Computed values

Within OFR2, trigonal Co₂Pd₇Ni₅ in P3m1 is found to have a DOS within ~0.4 eV of EF of 1.346 states/eV per atom, a degree of spin polarisation around EF of -62.35 % and a maximum atom-resolved spin moment of 2.056 Bohr magnetons.
Within r2SCAN, a slab cut parallel to the (101̄0) plane of Ca₂MgIn₆ (about 11 Å thick (on the ordered crystal's own axes)) is found to have a calculated electronic band gap of 0.00 eV.
O substituting for N in Hf2Zr2CN in Cmmm (1 in 4) was studied in r²SCAN+D3(BJ), where its energy of substitution equals -1.72 eV.
Within HISS, rhombohedral InAl₃BAs₅ (112̄0) in R3m (3.9 Å film) (remark: doubtful: it includes the strain energy of another functional's geometry) is found to have a surface energy per unit area of 0.49 J m⁻².
Within PBEsol, B1 chromium nitride (remark: not the ground state) is found to have a DOS within ~0.4 eV of EF of 1.037 states/eV per atom, a degree of spin polarisation around EF of 45.61 % and a maximum atom-resolved spin moment of 1.648 Bohr magnetons. In experiments on it, the ordered moment is 2.4 μB (for Cr, in the orthorhombic phase below the Néel point, by neutron diffraction).
Within BEEF-vdW, neutral Hg on the Zn site (site 2 of 3) in trigonal Cd₂HgZn₃S₆ in P3m1 (36-atom cell, from the pure elements) (remark: doubtful: it includes the strain energy of another functional's geometry) is found to have a defect formation energy of 1.78 eV.
Within r2SCAN, tetragonal Ta₅Fe (110) in P4/mmm (9.0 Å film) is found to have a DOS within ~0.2 eV of EF of 0.935 states/eV per atom, a degree of spin polarisation around EF of -4.15 % and a maximum atom-resolved spin moment of 1.755 Bohr magnetons.
MAX-phase Ti₂GaC (112̄0) (7.6 Å film) was studied in HSE06, where its workfunction equals 2.98 eV.
Neutral Pb on the U site in AuCu3-type UPb₃ in Pm3̄m (32-atom cell, U-rich) was studied in HSE06 (remark: not the ground state; doubtful: it includes the strain energy of another functional's geometry), where its defect formation energy equals 1.81 eV.
Within MACE-MPA-0 (machine-learned potential), hexagonal Y₂Fe₃Al in P6₃/mmc is found to have a V/N of 17.0 Å³ per atom.
Neutral Re on the S site (site 4 of 4) in orthorhombic W₂VReS₈ in Imm2 (24-atom cell, from the pure elements) was studied in HSE06 (remark: doubtful: it includes the strain energy of another functional's geometry), where its defect formation energy equals 5.45 eV.
Within optB88-vdW, PdNb2S6 in C2/m is found to have a DOS within ~0.2 eV of EF of 0.165 states/eV per atom.
Within SOGGA, tetragonal BeAg₂SnTe₄ (100) in I4̄2m (9.1 Å film) is found to have an electron affinity of 4.31 eV.
Within PBEsol, tetragonal zinc silicate (101) in I4̄2m (12.1 Å film) is found to have a surface energy per unit area of 0.70 J m⁻².
A neutral N interstitial in monoclinic Ta₄CN in C2/m (36-atom cell) was studied in PBEsol, where its DOS within ~0.4 eV of EF equals 0.351 states/eV per atom.
Cd2Ir2AlSn3 in Cm was studied in PET-MAD-S 1.6 (machine-learned potential), where its ΔEf equals -0.23 eV atom⁻¹.
A neutral vacant N site in orthorhombic dicobalt nitride in Pbcn (24-atom cell) was studied in PBEsol, where its DOS within ~0.4 eV of EF equals 1.121 states/eV per atom, its degree of spin polarisation around EF equals -28.17 %, its net spin magnetic moment per cell equals 5.849 Bohr magnetons and its maximum atom-resolved spin moment equals 0.933 Bohr magnetons.
Within HSE06, cubic Ti₆AlSnC₂ in Fm3̄m is found to have a polycrystalline longitudinal sound velocity of 7.436 km s⁻¹, a transverse elastic wave velocity in the polycrystal of 4.118 km s⁻¹ and a Debye temperature (elastic) of 559.3 K.
Within HSE06, orthorhombic ordered Ge₀.₇₅Si₀.₂₅ (010) in Pmc2₁ (13.7 Å film, hydrogen-capped) is found to have a calculated electronic band gap of 1.28 eV.
Within SevenNet-0 (machine-learned potential), a neutral vacant O site (site 2 of 3) in monoclinic BaZrSiO₅ in C2/c (32-atom cell, from the pure elements) is found to have a defect formation energy of 6.31 eV.
Substitutional Br on the Te site (site 1 of 4) in trigonal TaMoSe₂Te₂ in P3m1 (1 in 12) was studied in HSE06 (remark: doubtful: it includes the strain energy of another functional's geometry), where its energy of substitution equals 0.69 eV.
monoclinic HfNbNiGe₂ in C2/m was studied in PET-OMat-S (machine-learned potential), where its V/N equals 16.0 Å³ per atom.
Substitutional Pt on the In site in corundum-type indium sulfide (1 in 12) was studied in HSE06, where its calculated max. energy gap near EF equals 1.495 eV and its calculated energy separation between the highest filled and lowest empty states equals 0.000 eV. Experiment gives undoped In2S3 (I41/amd) a band gap of 2.12 eV (powder, optical characterisation).
Within r2SCAN, Pt2Al in I4/mmm is found to have a DOS within ~0.4 eV of EF of 0.345 states/eV per atom.